[CHGNet 0.3.0 (machine-learned potential)] Fe5Co2MnNi2 in P4/mmm, -2% uniaxial strain along [100]: ΔE vs. the undeformed cell = -0.832 meV/atom, uniaxial tensile stress (negative in compression) = 1.122 GPa
[LDA] orthorhombic VCuSSe in Pmm2, No. 25, -0.5% biaxial strain in the (001) plane: mean atomic volume = 18.9 A^3/atom
[optB88-vdW] orthorhombic MnCo in Pmmn, No. 59: electronic density of states near the Fermi level (within about 0.2 eV) = 1.567 states/eV per atom
[PW91] 1H-CaAlSi in P-6m2, +1.5% biaxial strain in the (0001) plane: electronic density of states near the Fermi level (within about 0.2 eV) = 0.346 states/eV per atom, average Fermi velocity = 6.581 10⁵ m/s
[SevenNet-0 (machine-learned potential)] monoclinic AlCo in Cm, No. 8, +2% biaxial strain in the (010) plane: ΔE vs. the undeformed cell = 4.885 meV/atom, average in-plane stress (σ_xx + σ_yy)/2 (tensile > 0) = 3.298 GPa
[SevenNet-l3i5+D3(BJ) (machine-learned potential)] Al4TeSe2S in P3m1: formation energy = -0.59 eV atom⁻¹
[PBE] GaAlN2 in P3m1, -1% biaxial strain in the (0001) plane: CBM effective mass = 0.24 m_0
[PBE] cuprite (Cu2O), +1.5% uniaxial strain along [111]: calculated minimum direct band gap = 0.400 eV [measured: unstrained Cu2O (Pn-3m): band gap = 2.17 eV (300 K, direct)]
[r2SCAN] VNF in Cmmm (remark: not the ground state): magnetization M = 0.33 μ_B/atom
[r2SCAN] WSSe, sheet, +1.6% biaxial strain in its plane (remark: without LO-TO splitting): ω_max(Γ) = 412 cm^-1
[PET-OMat-S (machine-learned potential)] tetragonal NbN in I41md, No. 109, +1% biaxial strain in the (100) plane: mean atomic volume = 11.3 A^3/atom [measured: unstrained NbN (Fm-3m): volume = 10.57 Å³/atom (diffraction)]
[r2SCAN] monoclinic Ga3ScO6 in Cm, No. 8, +3% biaxial strain in the (001) plane: calculated energy gap = 3.18 eV
[SevenNet-l3i5 (machine-learned potential)] hexagonal CuPt in P63/mmc, No. 194: mean atomic volume = 14.0 A^3/atom
[PBEsol] trigonal AlGaBN3 in P3m1, No. 156: CBM effective mass = 0.40 m_0
[PBE+D3(BJ)] hexagonal WS2 in P63/mmc, No. 194, +1.5% biaxial strain in the (0001) plane: lattice constant a = 3.201 Å, unit-cell parameter c = 12.07 Å, volumetric mass density = 7.687 g/cm3, mean nearest-neighbour (NN) spacing = 2.417 Å, minimum first-shell distance around W = 2.417 Å, longest center-to-vertex distance in the W coordination polyhedron = 2.417 Å [measured: unstrained WS2 (2H, P63/mmc): a = 3.154 Å; unstrained WS2 (tungstenite, hexagonal, P63/mmc): density = 7.5 g/cm³ (283 K)]
[SevenNet-l3i5 (machine-learned potential)] orthorhombic Al2ScN3 in Immm, No. 71: mean atomic volume = 9.5 A^3/atom